compound & space group & theory & mean atomic volume [A^3/atom] & observed \\
\hline
NaInGe2 & C2221 & r2SCAN+rVV10 & 23 & - \\
CsNaSr$_{6}$Nb$_{16}$O$_{32}$ & Pm, monoclinic & r²SCAN & 14 & - \\
copper indium gallium oxide (CuInGaO$_{4}$) & P2/m, monoclinic & HSE & 12 & - \\
cesium zinc tin sulfide (Cs$_{2}$ZnSnS$_{4}$) & C2, monoclinic & r2SCAN+rVV10 & 32 & - \\
magnesium gallium oxide (Mg$_{15}$Ga$_{4}$O$_{21}$) & Cm, monoclinic & HSE & 10 & - \\
NaLiCa$_{2}$Lu$_{2}$Si$_{2}$O$_{8}$F$_{4}$ & Fdd2, orthorhombic & PBE0 & 12 & - \\
intermetallic NaZrPd$_{6}$ & P4/mmm, tetragonal & r²SCAN & 16 & - \\
ε-GaSe & - & r2SCAN+rVV10 & 25 & volume = 24.14 Å³/atom (diffraction) \\
rubidium barium oxide (Rb$_{2}$BaO$_{2}$) & P2$_{1}$2$_{1}$2$_{1}$, orthorhombic & HSE06+D3 & 23 & - \\
intermetallic NiAu$_{7}$ & Fm-3m, cubic & r²SCAN & 17 & - \\
ordered Hf$_{0.5}$Zr$_{0.5}$N & P6$_{3}$/mmc, hexagonal & r²SCAN & 12 & - \\
Ir$_{2}$(SO$_{4}$)$_{3}$ & R-3, rhombohedral & HSE & 13 & - \\
cadmium manganese oxide (Cd$_{2}$Mn$_{3}$O$_{8}$) & C2/m, monoclinic & r2SCAN+U & 11 & volume = 11.22 Å³/atom (diffraction) \\
barium magnesium fluoride (Ba$_{6}$Mg$_{7}$F$_{26}$) & Immm, orthorhombic & r2SCAN+rVV10 & 13 & - \\
NbO(AsO$_{4}$) & P4/n, tetragonal & r2SCAN0 & 12 & - \\
CaYHf$_{8}$C$_{3}$N$_{7}$ & P2/m, monoclinic & r²SCAN & 12 & - \\
lithium titanium nitride (Li$_{9}$Ti$_{20}$N$_{30}$) & C2, monoclinic & r²SCAN & 9 & - \\
bismuth oxide (Bi$_{2}$O$_{3}$) & P-42$_{1}$c, tetragonal & r²SCAN & 17 & volume = 16.91 Å³/atom (diffraction) \\
rubidium silver indium oxide (RbAgIn$_{2}$O$_{4}$) & P-3m1, trigonal & r²SCAN & 15 & - \\
PbAl4O8 & C2/m & r²SCAN & 11 & - \\
cesium barium calcium germanide (CsBa$_{2}$CaGe$_{4}$) & Pmmn, orthorhombic & r²SCAN & 32 & - \\
thorium ruthenium silicide (ThRu$_{2}$Si) & Cmcm, orthorhombic & r2SCAN+rVV10 & 18 & - \\
zinc aluminum tin arsenide (ZnAl$_{2}$SnAs$_{4}$) & I-4, tetragonal & r2SCAN+rVV10 & 24 & - \\
Nb$_{2}$W$_{5}$C$_{4}$O$_{2}$N$_{2}$ & P6$_{3}$/mmc, hexagonal & r²SCAN & 11 & - \\
intermetallic Sc$_{2}$Ta$_{2}$W$_{3}$Re$_{2}$ & I4mm, tetragonal & r2SCAN+rVV10 & 17 & - \\
lanthanum bismuth oxide (LaBiO$_{3}$) & C2/m, monoclinic & r2SCAN+U & 18 & - \\
ordered SnSe$_{0.75}$S$_{1.25}$ & Cm, monoclinic & r2SCAN+rVV10 & 24 & - \\
ordered W$_{0.5}$Mo$_{0.5}$S$_{2}$ & P-6m2, hexagonal & r2SCAN+rVV10 & 18 & - \\
manganese germanide (Mn$_{8}$Ge) & Cmcm, orthorhombic & r²SCAN & 15 & - \\
Zn$_{3}$BN$_{3}$ & P6$_{3}$/mmc, hexagonal & r²SCAN & 12 & - \\
lithium nickel oxide (LiNi$_{3}$O$_{6}$) & C2/m, monoclinic & r²SCAN & 10 & - \\
CaSbS$_{2}$F & P4/nmm, tetragonal & vdW-DF3-opt2 & 20 & - \\